Calculated properties

When IrTe6Br3 [R-3c] ([0001] axis strained uniaxially by +1.5%) is calculated with r2SCAN+rVV10, the electron effective mass is 0.36 m0.
When CsLi2I3 [P-4m2] is calculated with MN12-SX (remark: doubtful), the hole effective mass (harmonic mean over directions) is 1.626 m0.
We ran LDA on Ba2CdSb2 [Cmc21] (remark: doubtful: it includes the strain energy of another functional's geometry) and found that its E_f is -0.9 eV/atom.
We ran r2SCAN on Y2Zn2Pb [P4/mbm] and found that its average volume per atom is 23 Å^3/atom.
When HfZr2Ru4Ge4 [Immm] is calculated with PET-OMat-S (machine-learned potential), the lowest q = 0 optical phonon frequency ν_opt (minus sign if imaginary) is 54.51 cm^-1.
We ran PBEsol+SOC on Rb2CuNiCl6 [P-3m1] and found that its average DOS within approximately ±0.2 eV of the Fermi level is 0.545 states/eV per atom, its largest local spin magnetic moment μ_spin is 1.446 μ_B and its maximum on-site orbital magnetic moment (absolute value) is 0.147 μ_B.
When Mg3Hg2ZnTe6 [Cm] is calculated with MACE-MPA-0 (machine-learned potential), the average volume per atom is 35 Å^3/atom.
When CuAl [Pm-3m] is calculated with r2SCAN, the E_f is -0.2 eV/atom. When CuAl (C2/m) is measured, the formation enthalpy is -9.5 kcal/mol (298 K).
When Ge4SSeTe2 [I-42m] is calculated with LDA, the E_f is 0.2 eV/atom.
When C14H18Br2At2N2 [P-1] is calculated with HSE06, the computed lowest direct bandgap is 3.539 eV.
When indium monosulfide [Pnnm] is calculated with TASK, the computed lowest direct bandgap is 2.765 eV. When it is measured, the smallest direct gap is 2.58 eV (orthorhombic, single crystal, 10 K, optical absorption).
We ran PBEsol on tantalum phosphide [P-6m2] and found that its computed energy gap is 0.0 eV. Experiment gives TaP (I41md) a band gap of 0 eV (metallic, no gap).
We ran PET-OMat-S (machine-learned potential) on MnPt7Si2 [I4/mmm] (-1% uniaxial strain along [001]) and found that its average volume per atom is 16 Å^3/atom.
When C26H10N4 [P-1] (at 2 GPa) is calculated with r2SCAN+D3(BJ), the unit-cell parameter a is 3.637 angstrom, the lattice constant b is 9.092 angstrom, the density is 1.642 g/cm³, the average distance from each atom to its closest neighbor is 1.190 angstrom, the d_min(C–first shell) is 1.080 angstrom and the maximum first-shell C–neighbour separation r_max is 1.444 angstrom.
When La3Hg2Sn4 [C2/m] is calculated with r2SCAN, the K_0 is 57 GPa.
We ran r2SCAN on NaMoTl2F6 [Fm-3m] and found that its largest local spin magnetic moment μ_spin is 2.561 μ_B.
When C4F4S3 [P-1] is calculated with r2SCAN+D3(BJ) (remark: doubtful), the electron effective mass is 2.89 m0.
When V5Ga2C3 [R-3m] is calculated with PET-OMat-S (machine-learned potential) (remark: without LO-TO splitting), the highest optical phonon frequency at Γ is 684 cm^-1.
When Pd2Co3Pt2Ni [I-4m2] ((100) biaxial strain, ε = +1.5%) is calculated with r2SCAN, the DOS spin polarization near E_F is -64.63 %, the largest local spin magnetic moment μ_spin is 2.233 μ_B and the average of the two in-plane principal stresses (tension taken as positive) is 1.289 GPa.
When A15 V3Au is calculated with r2SCAN, the K_0 is 208 GPa.
When HfMo5 [Cmmm] (on the lattice of VMo5) is calculated with OFR2, the average DOS within approximately ±0.2 eV of the Fermi level is 0.445 states/eV per atom.
When Al2Se3 [I41md] is calculated with HSE06, the K_0 is 28 GPa.
When XeC2O4F2 [C2/m] is calculated with rVV10, the average volume per atom is 17 Å^3/atom.
We ran LDA on GaPbBi2 [Fm-3m] and found that its lowest q = 0 optical phonon frequency ν_opt (minus sign if imaginary) is 59.46 cm^-1.